{"formula": "monoclinic NaTl2InBr4", "sg": "P2/m", "xc": "PBEsol", "remark": "doubtful", "ε∞ (isotropic average)": 5.286, "zero-frequency electronic refractive index (directional average)": 2.299}
{"formula": "rhombohedral In3Ga3AlP7", "sg": "R3m", "xc": "PBEsol", "remark": "doubtful", "ε∞ (isotropic average)": 10.66, "orientation-averaged phonon thermal conductivity at room temperature [W/(m K)]": 29.66, "lattice thermal conductivity κ⊥ (normal to c) at room temperature [W/(m K)]": 33.85, "lattice thermal conductivity in the c direction at room temperature [W/(m K)]": 21.28, "directionally averaged lattice thermal conductivity at room temperature without isotope scattering [W/(m K)]": 30.23, "zero-frequency electronic refractive index (directional average)": 3.264}
{"formula": "1T-VTe2", "sg": "P-3m1", "xc": "HSE06+D3(BJ)", "average volume per atom [Å3/atom]": 24, "experiment": "VTe2 (C2/m): volume 24.47 Å³/atom (diffraction)"}
{"formula": "rhombohedral LuHBr", "sg": "R-3m", "case": "same cell size and shape as LuHCl", "xc": "r2SCAN+D3(BJ)", "remark": "without LO-TO splitting", "ω_max(Γ) [cm-1]": 1220}